First-principles data

Compound & Symmetry & Case & Method & Remark & Result & experiment \\
\hline
Ba2CaBi2 & Cmc21 & - & r2SCAN+rVV10 & - & density 5.61 g/cm³; energy above competing phases 1 meV/atom; cohesive energy 3.51 eV/atom & - \\
rhombohedral MgZnO₂ & R-3m, rhombohedral & - & r2SCAN meta-GGA & - & formation energy -2.25 eV/atom & - \\
rhombohedral AlGe₈As (01-12) surface & R3m, rhombohedral & - & r2SCAN+rVV10 & may be polar & surface energy 1.27 J/m2 & - \\
monoclinic Mg₈Ru₅Os₃B₃₂ & Pm, monoclinic & - & HSE06 hybrid DFT & - & theoretical band gap 0.00 eV & - \\
CeV4O12 & P4/nbm & (111) surface & r2SCAN meta-GGA & - & surface energy 0.36 J/m2 & - \\
hexagonal ScWC₂ (20-23) surface & P6₃/mmc, hexagonal & - & r2SCAN meta-GGA & - & surface energy 2.37 J/m2 & - \\
orthorhombic Lu₂PdSi₃ & C222₁, orthorhombic & - & r2SCAN meta-GGA & - & mean screening shift of Pd 3d5/2 0.83 eV & - \\
orthorhombic CoFe₂S₄ & Imma, orthorhombic & - & r2SCAN meta-GGA & - & shear modulus 39 GPa; Young's modulus 101 GPa & - \\
orthorhombic CdZn₂Ge₃As₂P₄ & Fdd2, orthorhombic & - & a photodiode's simulation (drift-diffusion, with HSE06's gap and AMSET on r2SCAN's bands) & - & photodiode bandwidth 32.97 GHz; bandwidth-efficiency product 32.42 GHz; saturation current density 4844.4 A/cm²; quantum efficiency at 670 nm 98 % & - \\
tetragonal MgCdS₂ & P-4m2, tetragonal & - & r2SCAN meta-GGA & - & lattice thermal conductivity along a at 300 K by the Boltzmann equation in r2SCAN 13.08 W/(m K); lattice thermal conductivity along b at 300 K by the Boltzmann equation in r2SCAN 13.08 W/(m K); lattice thermal conductivity along c at 300 K by the Boltzmann equation in r2SCAN 9.74 W/(m K); free path beyond which half of the heat is carried at 300 K by the Boltzmann equation in r2SCAN 93.7 nm; mean lattice thermal conductivity with one isotope of each element at 300 K by the Boltzmann equation in r2SCAN 12.32 W/(m K); share of the heat-carrying phonons' scattering that is by four-phonon collisions at 300 K by the Boltzmann equation in r2SCAN 14.2 % & - \\
monoclinic CuRuO₂ & P2₁/m, monoclinic & - & r2SCAN+U & - & density 7.18 g/cm³; energy above competing phases 112 meV/atom & - \\
CaCoO2 & R-3m & - & HSE06 hybrid DFT & - & theoretical least direct gap 4.21 eV & - \\
rhombohedral Ge₂SiAs & R-3m, rhombohedral & - & r2SCAN+rVV10 & - & bulk modulus 46 GPa & - \\
monoclinic TlGeTe₂ (120) surface & P2₁/c, monoclinic & - & r2SCAN+rVV10 & - & surface energy 0.26 J/m2 & - \\
rhombohedral NaVO₃ (sodium metavanadate) & R3c, rhombohedral & - & r2SCAN+rVV10 & - & theoretical band gap 2.39 eV & NaVO3 (C2/c): band gap 3.1 eV (powder, 295 K, diffuse reflectance) \\
Li5Cu2Al2 & P-3m1 & (0001) surface & r2SCAN meta-GGA & - & work function 2.76 eV & - \\
trigonal MnV₅Cl₁₂ (01-11) surface & P-3m1, trigonal & - & r2SCAN+U+rVV10 & may be polar & surface energy 0.64 J/m2 & - \\
tetragonal Hf₆Ni₅Sb₈ & I-4, tetragonal & - & r2SCAN meta-GGA & - & formation energy -0.57 eV/atom & - \\
hexagonal GaO (gallium monoxide) & P6₃/mmc, hexagonal & - & r2SCAN with independent particles and HSE06's gap, where absorption reaches 1 per μm & by direct transitions alone, 0.28 eV above the indirect gap & photon energy at which absorption reaches 1 per μm 2.50 eV & - \\
orthorhombic Be₂TeSe & Pna2₁, orthorhombic & - & r2SCAN+rVV10 & - & shear modulus 49 GPa; Young's modulus 119 GPa & - \\
rhombohedral Y₃ZrO₆ (11-20) surface & R-3, rhombohedral & - & r2SCAN meta-GGA & - & surface energy 1.11 J/m2 & - \\
tetragonal CdBeS₂ (110) surface & I-42d, tetragonal & - & r2SCAN+rVV10 & - & surface energy 0.69 J/m2 & - \\
hexagonal Ba₅Y₃Zn₃TaO₁₅ & P6₃mc, hexagonal & - & r2SCAN meta-GGA & - & net magnetic moment 0.00 μB/atom & - \\
trigonal Zr₂O & P-31m, trigonal & - & phonons alone in r2SCAN, at 300 K & - & mean free path of electrons at 300 K in r2SCAN 6.5 nm & - \\
tetragonal Sr₄PtBi₂ & I-42d, tetragonal & temperature: 900, bands: hse06, carriers: electrons, doping: 19 & AMSET without the carriers' screening of phonons (r2SCAN's bands fitted to HSE06's, with spin-orbit coupling) & - & mobility of electrons at 900 K by AMSET 5 cm²/(V s); mobility of electrons at 900 K by AMSET along the second-best axis 3 cm²/(V s); share of polar phonons in the pure crystal's scattering of electrons at 900 K 94 %; rate at which polar phonons scatter electrons in the pure crystal at 900 K 337.4 per ps; mobility with 10¹⁹ electrons per cm³ at 900 K by AMSET 5 cm²/(V s); conductivity with 10¹⁹ electrons per cm³ at 900 K by AMSET 14 S/cm & - \\
triclinic NaAlSi₆O(CN₂)₄N₆ & P1, triclinic & - & PBE0 & - & electronic permittivity 2.95; lowest optical vibration at Γ 13 cm⁻¹; highest vibration at Γ, with the longitudinal shift 2501 cm⁻¹ & - \\
tetragonal Hg₃InS₄ & I-42m, tetragonal & - & r2SCAN meta-GGA & - & phonon-limited resistivity at 300 K 79.0 μΩ cm & - \\
LiGaGeO4 & P4122 & temperature: 300 & Boltzmann equation in r2SCAN & - & mean lattice thermal conductivity at 300 K by the Boltzmann equation in r2SCAN 13.29 W/(m K); lattice thermal conductivity in r2SCAN at 300 K in the worst direction 13.1 W/(m K); ratio of the best direction's lattice thermal conductivity to the worst's at 300 K by the Boltzmann equation in r2SCAN 1.03; mean width of the phonons, as a share of their frequency, at 300 K by the Boltzmann equation in r2SCAN 1.45 %; share of the lattice thermal conductivity that is tunnelling between modes at 300 K by the Boltzmann equation in r2SCAN 3.90 % & - \\
MnInAlS4 & I-4 & - & HSE06, on the structure from r2SCAN, of the electrons alone, at long wavelengths & - & birefringence 0.021; refractive index 2.208 & - \\
Zn2P2S & I-4m2 & - & r2SCANh & - & formation energy -0.54 eV/atom & - \\
rhombohedral AgBi₃ & R-3m, rhombohedral & - & r2SCAN+rVV10 & - & density 10.45 g/cm³; energy above competing phases 128 meV/atom; cohesive energy 2.57 eV/atom; states at Fermi level 0.47 per eV per atom & - \\
tetragonal LuZrHgTl₅ & P4/mmm, tetragonal & - & r2SCAN meta-GGA & - & density 12.61 g/cm³; energy above competing phases 79 meV/atom; cohesive energy 2.70 eV/atom; states at Fermi level 0.44 per eV per atom & - \\